Si₂Se₂SO (C2)
functional: DD-r2SCANH
theoretical band gap E_g: 4.35 eV

ZnAsSe (P-3m1)
functional: DFT (PBEsol)
lowest optical phonon frequency at Γ (imaginary shown as negative): 27.64 1/cm

SrV₂PdO₈ (strontium vanadium palladium oxide) (P-3)
functional: DFT (PBEsol)
single-crystal elastic constant C13: 37.00 GPa
single-crystal elastic constant C33: 97.72 GPa
single-crystal elastic constant C44: 43.47 GPa
Poisson's ratio (Voigt–Reuss–Hill average): 0.204
longitudinal wave speed c_L in a polycrystal: 4.217 km/s
aggregate shear-wave velocity V_S: 2.572 km/s

Rh-Ni-Cu compound RhNiCu₂ (Pmm2)
functional: DFT-LDA
total magnetic moment per atom: 0.00 μB per atom

SnGe3 (R3m), +0.5% biaxial strain in the (0001) plane
functional: GFN1-xTB (tight binding)
atomic volume: 26.3 Å3/atom

GaB₂P₃ (P3m1)
functional: vdW-DF3-opt2
remark: without LO-TO splitting
highest Γ-point phonon frequency: 748 1/cm

CdHg₂S₃ (cadmium mercury sulfide) (P3m1)
functional: PET-OMAD-S (machine-learned potential)
lattice thermal conductivity at 300 K, averaged over x, y and z: 0.995 W m⁻¹ K⁻¹
κ_ph(300 K) perpendicular to the c axis: 1.143 W m⁻¹ K⁻¹
lattice thermal conductivity in the c direction at 300 K: 0.701 W m⁻¹ K⁻¹
average κ_L at 300 K (isotopically pure): 1.002 W m⁻¹ K⁻¹

Sr₄N₂Se (Cmcm)
functional: PET-OMat-S (machine-learned potential)
E_f: -0.98 eV atom⁻¹

ZnGa₂SeSTe₂ (P1), -2% biaxial strain in the (100) plane
functional: MACE-MPA-0+D3(BJ) (machine-learned potential)
ΔE vs. the undeformed cell: 4.924 meV atom⁻¹
average in-plane stress (tensile positive): -1.534 GPa

Hf₂Nb₄CN₅ (P3m1)
functional: MS1
DOS near E_F (about ±0.4 eV): 0.361 states/eV per atom

ordered In₀.₅Al₀.₂₅Ga₀.₂₅P₀.₇₅As₀.₂₅ (Cm), -1% biaxial strain in the (010) plane
functional: r2SCAN meta-GGA
static dielectric constant: 11.8

ordered Cu₂Sn₀.₅Si₀.₅S₃ (Cm), -3.6% biaxial strain in the (001) plane
functional: DFT (PBEsol)
lowest optical phonon frequency at Γ (imaginary shown as negative): 62.93 1/cm

Mn-Co-Sn compound Mn₂CoSn (F-43m), -2% biaxial strain in the (111) plane
functional: PBEsol+DMFT
largest long-lived d-shell local moment in the paramagnetic state: 3.502 μ_B
largest instantaneous d-shell moment m_inst: 3.664 μ_B

Na₂AuBr (sodium gold bromide) (Fm-3m)
functional: r2SCAN meta-GGA
m_h* (harmonic average over directions): 0.385 m₀
polycrystalline shear modulus in the Voigt-Reuss-Hill approximation: 8.65 GPa
isotropic Young's modulus in the Voigt–Reuss–Hill (VRH) scheme: 23.19 GPa
single-crystal elastic constant C11: 58.27 GPa
single-crystal elastic constant C12: 7.16 GPa

Zn₂N (zinc nitride) (Pnnm), on the lattice of Co2N
functional: HSE06 hybrid DFT
DOS near E_F (about ±0.2 eV): 0.257 states/eV per atom

ordered Rb₀.₅Li₀.₅Br (Immm), at 3 GPa
functional: WC
atomic volume: 27.0 Å3/atom
experiment: Rb0.5Li0.5Br (Cmcm) at ambient pressure: volume = 31.56 Å³/atom (diffraction)

CsHg₂GaSe₄ (cesium mercury gallium selenide) (I222)
functional: DFT (PBEsol)
E_f: -0.57 eV atom⁻¹

NaSr₂AsO (P4/mmm)
functional: r2SCAN+rVV10
m_h* (harmonic average over directions): 0.223 m₀

In₂SnSi₃O₁₁ (P1)
functional: r2SCAN+D3(BJ)
atomic volume: 14.0 Å3/atom

Zn₃Ge (zinc germanide) (Pm-3m)
functional: WC
DOS near E_F (about ±0.2 eV): 0.359 states/eV per atom

zinc-blende GaSb (F-43m)
functional: PET-OMAD-S (machine-learned potential)
longitudinal wave speed c_L in a polycrystal: 3.861 km/s
aggregate shear-wave velocity V_S: 2.172 km/s
elastic Debye temperature θ_D: 235.5 K
experiment: longitudinal speed of sound = 4.26 km/s (298 K), transverse speed of sound = 2.52 km/s, Debye temperature = 265 K

Ti-Ru-Ir-Al compound Ti₂Ru₄IrAl₃ (P4mm)
functional: PET-OMat-S (machine-learned potential)
lowest optical phonon frequency at Γ (imaginary shown as negative): 67.06 1/cm

CGe (Pmm2)
functional: r2SCAN meta-GGA
atomic volume: 12.3 Å3/atom

MgBi₄O₈ (magnesium bismuth oxide) (P-1)
functional: MACE-MPA-0 (machine-learned potential)
remark: without LO-TO splitting
highest Γ-point phonon frequency: 513 1/cm